First-principles data

With PET-OMat-S (machine-learned potential), we obtain for RuCuAl6 (P-6m2) (remark: without LO-TO splitting) an ω$_{max}$(Γ) of 371 cm-1.
Calculations on tetragonal Mn$_{5}$Ir$_{4}$Pd$_{11}$B (P4/mmm, no. 123) with DFT-PBE yield a mean atomic volume of 15 Å3/atom.
With r2SCAN+rVV10, we obtain for monoclinic Ga$_{6}$Te$_{2}$Se$_{3}$S (Cm, no. 8) (remark: doubtful: it includes the strain energy of another functional's geometry) a formation energy per atom of -0.6 eV per atom.
With optB88-vdW, we obtain for hexagonal lithium iodide (remark: without LO-TO splitting) an ω$_{max}$(Γ) of 309 cm-1. As measured, LiI (Fm-3m) has a highest zone-centre phonon of 144 cm⁻¹ (film, far-infrared transmission).
With HSE06@PBE, we obtain for monoclinic Cd$_{3}$S$_{2}$Se (C2/m, no. 12) (-1.2% equibiaxial strain in (001)) a calculated E$_{gap}$ of 0.6 eV.
With DFT-PBE, we obtain for tetragonal ordered CdS$_{0.8}$Te$_{0.2}$ (I$\bar{4}$m2, no. 119) a calculated direct band gap of 0.473 eV. In experiments on CdS0.8Te0.2 (alloy, wurtzite, P63mc), the optical gap is 2.0 eV (film, direct allowed transition, optical transmission).
Calculations on tetragonal germanium diselenide (I$\bar{4}$2d, no. 122) (+1.5% axial strain in the [001] direction) with DFT-PBE yield a strain-induced change in total energy of 0.307 meV atom⁻¹ and a uniaxial stress (tension positive) of 0.208 GPa.
With PET-OMat-S (machine-learned potential), we obtain for hexagonal EuAgBi (P6$_{3}$/mmc, no. 194) (+1% equibiaxial strain in (0001)) a mean atomic volume of 29 Å3/atom. As measured, unstrained EuAgBi (P63/mmc) has a volume of 27.94 Å³/atom (diffraction).
Calculations on Sb16Te3 (R-3m) (+1% biaxial strain in the (0001) plane) with PBE+D3(BJ) yield a perpendicular strain ε$_{⊥}$ along the (0001) normal of -1.070 %.
With DFT-r2SCAN, we obtain for cubic indium oxide (Ia$\bar{3}$, no. 206) (fixed Gd$_{2}$O$_{3}$ cell) a calculated direct band gap of 0.842 eV. Experiment gives unstrained In2O3 (cubic, Ia-3) a band gap of 2.8 eV.
Calculations on CoAuGe2 (Pmn21) (-3% uniaxial strain along [100]) with DFT-PBE yield a d$_{max}$ from Au to its first coordination shell of 3.177 angstrom and a mean ε$_{trans}$ of 1.313 %.
With DFT-PBE, we obtain for monoclinic Nb$_{3}$CN$_{2}$ (C2/m, no. 12) (+2.4% axial strain in the [001] direction) a density of states N(E) averaged over approximately E$_{F}$ ± 0.4 eV of 0.399 states/eV per atom, a strain-induced change in total energy of 6.958 meV atom⁻¹ and a uniaxial stress (tension positive) of 8.255 GPa.